Calculated properties

## defect chalcopyrite CdGa₂Se₄ (space group #82), -0.5% biaxial strain in the (001) plane
DFT-PBE results
effective mass of electrons: 0.14 m0
experimental value: unstrained CdGa2Se4 (I-4): electron mass 0.14 m_e (single crystal, 13 K, analysis of measured exciton spectra)

## Hf1 O4 Zr1 (space group #115), +1.5% biaxial strain in the (001) plane
DFT-r2SCAN results
lowest zone-center optical phonon frequency (negative if imaginary): 22.13 1/cm

## Au2 Mn1 Sn1 Y1 (space group #136)
DFT-PBE results
average volume per atom: 21.4 Å³/atom

## GeSn2SiO8 (space group C2/m)
DFT-PBE results
formation energy per atom: -1.79 eV/atom

## Co1 Fe7 Ni6 (space group #123), -1.2% uniaxial strain along [001]
DFT-PBEsol results
average strain perpendicular to the loading direction: 0.528 %

## LaPd2Si2 (space group I4/mmm)
DFT-PBE results
D_calc: 7.332 g/cm³
mean nearest-neighbour distance: 2.622 Å
length of lattice vector a: 4.304 Å
length of lattice vector c: 9.973 Å
average La-site bond length (16 nearest neighbors): 3.284 Å
experimental value: a = 4.284, c = 9.862 Å (ThCr2Si2-type tetragonal, powder X-ray diffraction)

## cristobalite-type GeO₂ (space group #92), +1.2% biaxial strain in the (001) plane
DFT (LDA) results
strain energy: 0.620 meV atom⁻¹
direction-averaged in-plane stress σip (positive for tension): 0.512 GPa

## Na2 O3 Sn2 (space group #166)
DFT (LDA) results
effective mass of electrons: 0.25 m0

## Mo1 N2 Zr1 (space group #187), +2% biaxial strain in the (10-10) plane, other dimensions held
DFT-PBEsol results
remark: doubtful
avg. Fermi velocity vF: 2.464 10⁵ m/s

## Ba1 Mg1 O1 S1 (space group #63)
DFT-PBEsol results
average volume per atom: 19.8 Å³/atom

## RuCo2PtSi8 (space group R3m)
DFT-PBE results
average volume per atom: 14.2 Å³/atom

## Na2MoSe4 (space group P-62m)
DFT-PBE results
remark: doubtful: the gap is so narrow that the bands may be crossed or inverted
computed minimum direct band gap: 0.130 eV

## O6 Pb1 Sr1 Zr2 (space group #121)
SevenNet-l3i5 (machine-learned potential) results
lowest zone-center optical phonon frequency (negative if imaginary): -96.78 1/cm

## As1 Ga1 In1 P1 (space group #156)
PET-MAD-S 1.6 (machine-learned potential) results
lowest zone-center optical phonon frequency (negative if imaginary): 59.66 1/cm

## Al2 Cu1 Ni1 (space group #123), +1% biaxial strain in the (100) plane
DFT-r2SCAN results
DOS near EF (about ±0.2 eV): 0.213 states/eV per atom
avg. Fermi velocity vF: 9.547 10⁵ m/s
strain energy: 1.666 meV atom⁻¹
direction-averaged in-plane stress σip (positive for tension): 2.155 GPa

## delta′-NbN (space group #194), started as NiAs type
DFT-PBE results
D_calc: 8.139 g/cm³
mean nearest-neighbour distance: 2.239 Å
length of lattice vector a: 2.932 Å
length of lattice vector c: 5.862 Å
d_min(Nb–any atom): 2.239 Å
experimental value: a = 2.968, c = 5.535 Å (δ (NbN II), hexagonal, X-ray powder diffraction); NbN (phase not stated): density 8470 kg/m³, or 8.47 g/cm³